α-NaFeO2-type HfSrN$_2$
functional: r²SCAN
remark: without LO-TO splitting
highest phonon wavenumber at q = 0 (without LO–TO splitting): 615 cm⁻¹

trigonal Li$_2$MgC$_2$N$_4$ (P$\bar{3}$m1)
functional: HSE06
calculated band-gap energy: 5.11 eV

rhombohedral Sn$_2$PbBaO$_6$ (R3)
functional: HSE06
formation energy: -1.80 eV per atom

RuOCl2 (Immm)
functional: rev-vdW-DF2
magnetic moment per atom: 0.00 μB per atom

Cs2Al[B(OH)4](OH)4 (P-4)
functional: r²SCAN
electronic part of the relative permittivity at the r²SCAN level: 2.36

monoclinic BiTlO$_2$ (C2/c)
functional: HSE06
calculated E$_g$^dir: 3.14 eV

AuAlO2 (I-4m2)
functional: vdW-DF-cx
formation energy: -1.80 eV per atom

triclinic ClOF$_3$ (P$\bar{1}$)
functional: the Bethe-Salpeter equation for an X-ray absorption spectrum (on r2SCAN's bands)
BSE absorption cross-section at the first O K-edge peak: 2.637 Mb

rhombohedral Tl$_2$O (R$\bar{3}$m)
functional: HSE06
calculated band-gap energy: 0.94 eV

cubic TiCu$_4$Te$_4$ (P$\bar{4}$3m), temperature: 300
functional: Boltzmann equation in r2SCAN
Tr(κ$_L$)/3 (r2SCAN, T = 300 K): 5 W/m·K
lattice thermal conductivity along the least conductive direction at 300 K (BTE, r2SCAN): 5.01 W/m·K
κ$_L$ anisotropy (max/min) at 300 K from the r²SCAN phonon BTE: 1.00
mean phonon Γ/ω at 300 K (r2SCAN BTE): 1.7 %
wave-like tunneling fraction of the lattice thermal conductivity at 300 K from the Boltzmann transport equation with r2SCAN: 2 %

Ca(OCN)2 (Immm)
functional: rev-vdW-DF2
calculated band-gap energy: 4.74 eV

orthorhombic PbI$_2$ (Pnma)
functional: r2SCAN+rVV10
highest hole effective mass in any crystal direction: 3.57 m_e
energy separation to the next band at the valence band maximum: 0.00 eV
smallest splitting between the lowest and next conduction bands near the conduction band minimum: 0.04 eV
minimum energy spacing between the highest and second-highest valence bands near the band edge: 0.00 eV
heavier-carrier mean m*: 2.14 m_e
ratio of the larger to the smaller of the average electron and hole effective masses: 4.59

hexagonal CdNiLaH$_2$ (P6$_3$/mmc)
functional: r²SCAN
magnetic moment per atom: 0.00 μB per atom

monoclinic KScS$_2$O$_8$ (C2/m)
functional: r²SCAN
formation energy: -2.21 eV per atom

cubic ZnLiSb, element: Sb
functional: PBEsol, harmonic
PBEsol rms displacement of Sb along one axis at 298 K: 0.094 angstrom

hexagonal Cd$_2$Hg$_2$LaCs (P6$_3$/mmc)
functional: r²SCAN
formation energy: -0.35 eV per atom

orthorhombic NH$_4$SnCl$_3$ (Pnma)
functional: r2SCAN+rVV10
mass density: 2.81 g/cm^3
energy relative to competing phases: 6 meV atom⁻¹
cohesive energy of the solid: 3.26 eV per atom

triclinic CaHfN$_6$H$_{12}$ (P$\bar{1}$)
functional: r2SCAN+rVV10
formation energy: -0.63 eV per atom

Nb3GaN (Cmcm)
functional: r²SCAN
rms group velocity of electrons at the Fermi energy: 4.22 10⁵ m/s

tetragonal HgKAs (P4/nmm)
functional: r²SCAN
mean atomic volume: 28.1 Å³/atom
measured: HgKAs (P63/mmc): volume 29.24 Å³/atom (diffraction)

tetragonal ordered La$_3$In$_{0.5}$Ga$_{0.5}$ (P4/mmm)
functional: r2SCAN+rVV10
energy relative to competing phases: 31 meV atom⁻¹
D(E$_F$): 1.51 per eV per atom

cubic ordered CsIn$_{0.5}$Al$_{0.5}$F$_3$ (Fm$\bar{3}$m)
functional: r2SCAN+rVV10
magnetic moment per atom: 0.00 μB per atom

orthorhombic CaLiSb (Pnma)
functional: HSE06
calculated E$_g$^dir: 1.21 eV

CsPbSn4 (P6/mmm)
functional: r2SCAN+rVV10
planar-surface α$_s$: 35 %
Q$_{LSP}$ (−ε′/ε″) at 633 nm: 0.92
reflectance at 633 nm: 64 %
visible light transmission (VLT) at 10 nm film thickness: 40 %
reflectance difference between polarizations at 633 nm: 47 points
ω$_p$,mid/ω$_p$,max (principal values): 1

orthorhombic BiDyPbS$_4$ (Pnma)
functional: r²SCAN
mass density: 6.57 g/cm^3
energy relative to competing phases: -3 meV atom⁻¹

Na2MgH4 (I4/mmm), start: r²SCAN
functional: G₀W₀@r2SCAN
minimum direct G0W0 band gap (r2SCAN starting point): 6.72 eV
energy difference between the lowest direct and fundamental quasiparticle gaps (G₀W₀, r²SCAN starting point): 0.49 eV

monoclinic TiMgHo$_2$O$_6$ (P2$_1$/m)
functional: r²SCAN
ion-clamped dielectric constant: 4.53
frequency of the lowest Γ-point optical mode: 87 cm⁻¹
highest optical phonon frequency for q → 0 including the nonanalytic term: 728 cm⁻¹
average polar-mode frequency ⟨ω⟩: 174 cm⁻¹

InAlW2O8 (P-3m1)
functional: HSE06
calculated band-gap energy: 4.91 eV

orthorhombic AuKO$_2$ (Pmmm)
functional: r2SCAN+rVV10
remark: without LO-TO splitting
highest phonon wavenumber at q = 0 (without LO–TO splitting): 587 cm⁻¹

CsYHgSe3 (Cmcm)
functional: r2SCAN+rVV10
mass density: 5.91 g/cm^3
energy relative to competing phases: -12 meV atom⁻¹
cohesive energy of the solid: 3.79 eV per atom
measured: density 5.954 g/cm³ (orthorhombic, calculated from X-ray cell)

trigonal K$_3$F$_2$ (P$\bar{3}$m1)
functional: r2SCAN+rVV10
mean atomic volume: 25.9 Å³/atom

cubic NaK$_2$B$_3$F$_{12}$ (P2$_1$3)
functional: a learned potential, on a structure that the potential relaxed and DFT didn't
mean atomic volume of the structure optimised with a machine-learned potential and not with DFT: 15.80 Å³/atom